DFT results

Crystal	Symmetry	lab value	Functional	Orientationally averaged unscreened plasma frequency [eV]	ρ × λ (directional average) [10⁻¹⁶ Ω m²]
Pb	Fm-3m	plasma energy = 7.36 eV (from a Drude fit to permittivity)	DFT-PBE	8.896	8.537